{"compound": "TlBiS2 (thallium bismuth sulfide)", "space_group": "R-3m, rhombohedral", "system": "at 6 gigapascals", "method": "PBEsol", "remark": "without LO-TO splitting", "top optical phonon [cm-1]": 253}
{"compound": "beta-tin", "system": "at 4.5 gigapascals", "method": "GFN1-xTB (tight binding)", "volume [Å³/atom]": 21, "observed": "Sn (I41/amd) at ambient pressure: volume 27.05 Å³/atom (diffraction)"}
{"compound": "B2TaZr", "space_group": "P4/mmm, tetragonal", "method": "PBEsol", "elastic Debye temperature [K]": 527.0}
{"compound": "CdSSeZn", "space_group": "P3m1, trigonal", "method": "PBEsol", "volume [Å³/atom]": 23}